Computed values

orthorhombic ordered MoSe1.5Te0.5 (space group Pmn21) by HSE06@PBE → calculated band gap 1.1 eV [expt.: MoSe1.5Te0.5 (alloy, P63/mmc): optical gap 1.42 eV (1 layer, photoluminescence peak)]
orthorhombic ordered Sn0.5Si1.5GeC (space group Cmm2), at 7.5 GPa by GFN1-xTB (tight binding) → density of states within about 0.2 eV of the Fermi level 0.244 states/eV per atom
tetragonal FeTe (space group P4/nmm) by LDA (remark: doubtful: the cells may be in different spin or electronic states, so their differences needn't come from the stated change) → shear modulus (Hill average) 29.80 GPa, Young's modulus (Hill average) 78.26 GPa, elastic constant C11 123.7 GPa, elastic constant C12 91.14 GPa, elastic constant C13 47.46 GPa, elastic constant C33 68.54 GPa
hexagonal ordered KCd0.5Zn0.5Bi (space group P-6m2) by rVV10 → volume 36 Å³/atom